Calculated properties

Q: What does DFT-HSE06 give for ScIn(BO3)2 (R-3) (temperature: 300)?
A: The lattice thermal conductivity along c at 300 K by the Boltzmann equation in HSE06 is 12.00 W/(m K).

Q: What does DFT-HSE06 give for Mg2CdZnSe4 (I-42m) (temperature: 300)?
A: The lattice thermal conductivity along c at 300 K by the Boltzmann equation in HSE06 is 6.82 W/(m K).

Task: estimate the DFT-HSE06 result for tetragonal AgGaS₂ (temperature: 300).
Answer: lattice thermal conductivity along c at 300 K by the Boltzmann equation in HSE06 1.37 W/(m K)
Experimentally, it has a thermal conductivity of 1.4 W/(m K) (along c, 293 K).

Task: estimate the DFT-HSE06 result for orthorhombic MgSiN₂ (temperature: 300, grain: 1000).
Answer: lattice thermal conductivity along c at 300 K by the Boltzmann equation in HSE06 60.79 W/(m K)
Experimentally, it has a thermal conductivity of 23 W/(m K) (ceramic, 300 K).

Q: What does DFT-HSE06 give for lanthanum rhodium oxide (LaRhO₃) (Pnma) (temperature: 300)?
A: The lattice thermal conductivity along c at 300 K by the Boltzmann equation in HSE06 is 6.76 W/(m K).
In the lab, it shows a thermal conductivity of 1.5 W/(m K) (GdFeO3 type, polycrystal, 300 K).

Q: What does DFT-HSE06 give for calcite-type AlBO₃ (R-3c) (temperature: 300)?
A: The lattice thermal conductivity along c at 300 K by the Boltzmann equation in HSE06 is 40.64 W/(m K).

Task: estimate the DFT-HSE06 result for LiAlTiO4 (P4322) (temperature: 300).
Answer: lattice thermal conductivity along c at 300 K by the Boltzmann equation in HSE06 7.00 W/(m K)

Task: estimate the DFT-HSE06 result for AlO(OH) (Pmn2₁) (temperature: 300).
Answer: lattice thermal conductivity along c at 300 K by the Boltzmann equation in HSE06 22.90 W/(m K)
As measured, it has a thermal conductivity of 10.9 W/(m K) (polycrystal, 295 K, time-domain thermoreflectance).